DFT results

At the GW (G0W0 from PBE) level, zinc-blende gallium phosphide (F-43m) shows a theoretical minimum direct energy gap of 2.655 eV. In experiments on it, the smallest direct gap is 2.8 eV (zincblende, Γ15v to Γ1c). At the GGA-PBEsol level, trigonal CaCd$_{2}$P$_{2}$ (P-3m1) ((0001)-plane biaxial strain: +2%) shows a CBM effective mass of 0.16 m₀. At the GGA-PBEsol level, Fe9CoPtPd (Pm) shows a net magnetization of 2.2 μB/atom. At the DFT-LDA level, ScIn3N4 (Pm-3m) (+2.4% uniaxial strain along [111]) shows a minimum optical phonon frequency ω$_{min}$ at the Γ point (imaginary modes negative) of 115.6 1/cm. At the GGA-PBE level, orthorhombic V$_{3}$Mn$_{3}$GeSi$_{2}$ (Ima2) shows a formation enthalpy of -0.4 eV atom⁻¹. According to PET-MAD-S 1.6 (machine-learned potential), orthorhombic Zr$_{3}$NbN$_{4}$ (Cmmm) has a minimum optical phonon frequency ω$_{min}$ at the Γ point (imaginary modes negative) of -76.70 1/cm. At the MACE-MPA-0 (machine-learned potential) level, cubic copper(I) sulfide (Pn-3m) (+3% equibiaxial strain in (001), other strain components zero) shows a strain energy per atom of 14.09 meV per atom and a mean in-plane stress σ$_{∥}$ (positive = tensile) of 3.470 GPa. At the GGA-PBE level, orthorhombic Ni$_{4}$AlGe (Pmc2$_{1}$) shows a net magnetization of 0.0 μB/atom. At the GGA-PBE level, PtHg4 (Im-3m) shows an average volume per atom of 26 Å³/atom. Measurements on it find a volume of 23.83 Å³/atom (diffraction). According to GGA-PBE, Co3Ni2Si10 (R-3m) (-2.4% biaxial strain in the (11-20) plane) has a density of states N(E) averaged over approximately E$_{F}$ ± 0.4 eV of 0.239 states/eV per atom, a strain energy per atom of 15.63 meV per atom and a mean in-plane stress σ$_{∥}$ (positive = tensile) of -8.398 GPa. At the vdW-DF-C09 level, trigonal Sn$_{3}$SSe$_{2}$ (P-3m1) (at p = 4.5 GPa) shows a minimum optical phonon frequency ω$_{min}$ at the Γ point (imaginary modes negative) of 74.54 1/cm. At the GGA-PBEsol level, trigonal PbSn$_{2}$SSe$_{2}$ (P3m1) shows a unit cell dimension a of 4.194 Å, a lattice parameter c of 10.28 Å, a D$_{calc}$ of 6.729 g/cm³ and a nearest-neighbor distance averaged over all atoms of 2.941 Å. At the GGA-PBEsol level, cubic titanium carbide (Fm-3m) (fixed TiN cell) shows a nearest-neighbor distance averaged over all atoms of 2.103 Å and an average distance from the C site to its 6 nearest neighbors of 2.103 Å. At the GGA-PBE level, rhombohedral thallium bismuth telluride (R-3m) shows a theoretical minimum direct energy gap of 0.442 eV. According to RPBE, CuSn2 (I4/mmm) has a density of states N(E) averaged over approximately E$_{F}$ ± 0.2 eV of 0.417 states/eV per atom and a mean magnitude of the group velocity on the Fermi surface of 9.172 10⁵ m/s. According to GGA-PBE, trigonal Hg$_{4}$SeTe$_{3}$ (P3m1) has a minimum optical phonon frequency ω$_{min}$ at the Γ point (imaginary modes negative) of 17.03 1/cm. According to r2SCAN meta-GGA, tetragonal Pb$_{2}$ZnTe$_{3}$ (I4/mmm) (at p = 1 GPa) has a dilatation ΔV/V of -2.487 %. At the HSE06@PBE level, monoclinic SnSi$_{4}$ (Cm) ((010)-plane biaxial strain: -1%) (remark: doubtful: the k-points may have missed a band edge, or a crossing of bands) shows a theoretical energy gap of 0.8 eV. According to optB88-vdW, cubic rubidium bromide (Pm-3m) ((001)-plane biaxial strain: -2%) has a strain energy per atom of 4.052 meV per atom and a mean in-plane stress σ$_{∥}$ (positive = tensile) of -0.950 GPa. According to GGA-PBEsol, monoclinic TiSiN$_{2}$O (Cc) has a minimum optical phonon frequency ω$_{min}$ at the Γ point (imaginary modes negative) of 141.5 1/cm. According to PET-OMat-S (machine-learned potential), hexagonal MnCoP (P-62m) ((0001)-plane biaxial strain: -1.2%) has a strain energy per atom of 1.820 meV per atom and a mean in-plane stress σ$_{∥}$ (positive = tensile) of -2.457 GPa. According to GGA-PBEsol, VTa2CN2 (P3m1) has a ρ$_{0}$ × λ (∥ c) of 110.5 10⁻¹⁶ Ω m². According to PET-OMat-S+D3(BJ) (machine-learned potential), In5PAs4 (Cm) has a Voigt–Reuss–Hill shear modulus of 26.29 GPa, an aggregate Young's modulus Y (VRH) of 68.13 GPa, a Poisson's ratio (Voigt–Reuss–Hill average) of 0.296, a Vickers hardness (empirical model) of 3.970 GPa, a longitudinal acoustic velocity (polycrystalline average) of 4.106 km/s and an isotropic aggregate V$_{S}$ of 2.212 km/s. At the MS2 level, rhombohedral Sr$_{3}$MgPtO$_{6}$ (R-3c) (remark: doubtful: it includes the strain energy of another functional's geometry) shows a formation enthalpy of -2.3 eV atom⁻¹. According to GGA-PBEsol, Heusler VFe$_{2}$Si has a density of states N(E) averaged over approximately E$_{F}$ ± 0.2 eV of 0.923 states/eV per atom, a mean magnitude of the group velocity on the Fermi surface of 1.647 10⁵ m/s, a spin polarization around the Fermi energy of 79.72 %, an elastic stiffness c12 of 254.1 GPa, an elastic stiffness c44 of 131.9 GPa and a highest spin moment of any atom of 0.443 μB. At the r2SCAN meta-GGA level, trigonal GeSnO$_{4}$ (P321) shows a D$_{calc}$ of 3.448 g/cm³, a nearest-neighbor distance averaged over all atoms of 1.815 Å, a unit cell dimension a of 5.367 Å, a lattice parameter c of 9.858 Å and an average distance from the Sn site to its 4 nearest neighbors of 1.935 Å. At the r2SCAN meta-GGA level, monoclinic Ag$_{6}$MnNi$_{2}$O$_{6}$ (C2/c) shows a highest spin moment of any atom of 4.420 μB. According to PBE+U, Mn2CrVO6 (P21/m) has a highest spin moment of any atom of 4.580 μB. According to SevenNet-l3i5 (machine-learned potential), tetragonal Ca$_{6}$SnGeO$_{2}$ (P4/mmm) has a formation enthalpy of -1.6 eV atom⁻¹. According to MACE-MPA-0 (machine-learned potential), tetragonal Ca$_{3}$AlN$_{3}$ (P4/mmm) has a formation enthalpy of -0.8 eV atom⁻¹. According to GGA-PBEsol, SrCaMn2Bi4 (P4mm) (-2.4% uniaxial strain along [100]) (remark: not the ground state) has an average volume per atom of 27 Å³/atom. At the Stillinger-Weber (force field) level, orthorhombic Zn$_{3}$SeTe$_{2}$ (Imm2) shows an average volume per atom of 26 Å³/atom.